Simulation summary

We ran r2SCAN+U on LiFe2F6 (P2, No. 3) and found that its volume is 11.3 Å³ per atom. Experimentally, LiFe2F6 (P42nm) has a volume of 11.34 Å³/atom (diffraction). We ran DFT-PBE on Lu2Hf2BS3 (P63/mmc, No. 194) and found that its volume is 17.9 Å³ per atom. When Ti5Sn2Si (I4/mcm, No. 140) is calculated with DFT-PBEsol, the volume is 17.0 Å³ per atom. We ran DFT-r2SCAN on Na2ZrS3 (C2/m) and found that its volume is 21.2 Å³ per atom.